Calculated properties

Calculations on Cs2Cd2SnTe4 (C2/m, monoclinic) (-2% axial strain in the [100] direction) with r2SCAN meta-GGA yield a cell volume per atom of 38.5 Å³ per atom.
With rMS-RPBEl, we obtain for HfSi5C6 (R3, rhombohedral) ((0001) plane strained biaxially by +3%) a cell volume per atom of 11.8 Å³ per atom.
With PET-OMat-S (machine-learned potential), we obtain for ZrSi2CGe2 (Imm2, orthorhombic) a cell volume per atom of 18.9 Å³ per atom.
With PET-MAD-S 1.6+D3(BJ) (machine-learned potential), we obtain for Cd3PBrI2 (Pm) a cell volume per atom of 34.2 Å³ per atom.
With PET-MAD-S 1.6 (machine-learned potential), we obtain for LuSc3Hf2C4 (C2, monoclinic) a cell volume per atom of 15.6 Å³ per atom.
Calculations on GeSi5 (P3m1, trigonal) with GFN1-xTB (tight binding) yield a cell volume per atom of 22.3 Å³ per atom.
Calculations on In2Al2NP3 (Pmm2, orthorhombic) with r2SCAN meta-GGA yield a cell volume per atom of 20.0 Å³ per atom.
Calculations on orthorhombic Sb2Se3 (Pnma, orthorhombic) (-2% axial strain in the [001] direction) with r2SCAN+D3(BJ) yield a cell volume per atom of 27.5 Å³ per atom. Experiment gives unstrained Sb2Se3 (Pnma) a volume of 27.09 Å³/atom (diffraction).
Calculations on Rh2Sb (Fm-3m, cubic) with LAK yield a cell volume per atom of 18.9 Å³ per atom. Experiment gives Rh2Sb (Pnma) a volume of 15.89 Å³/atom (diffraction).
With DFT-LDA, we obtain for NiWP2 (P6_3/mmc, hexagonal) a cell volume per atom of 13.0 Å³ per atom.
With HSE06 hybrid DFT, we obtain for ScRh2Pt (P4/mmm, tetragonal) a cell volume per atom of 15.0 Å³ per atom.
With r2SCAN+D3(BJ)-ATM+SOC, we obtain for Hf2GeN4 (I-42d) (-2.4% uniaxial strain along [001]) a cell volume per atom of 12.5 Å³ per atom.
With MACE-MPA-0 (machine-learned potential), we obtain for Ru3ZnSi2 (P4/mmm, tetragonal) a cell volume per atom of 13.0 Å³ per atom.
Calculations on LaMo2Sn2C (P4/mmm, tetragonal) with DFT (PBEsol) yield a cell volume per atom of 18.9 Å³ per atom.
With PET-OMat-S (machine-learned potential), we obtain for LiZnN (R3m, rhombohedral) a cell volume per atom of 12.3 Å³ per atom. Experimentally, LiZnN (F-43m) has a volume of 9.67 Å³/atom (diffraction).
Calculations on Cd2Mg3ZnSe6 (P1) with MACE-MPA-0 (machine-learned potential) yield a cell volume per atom of 27.5 Å³ per atom.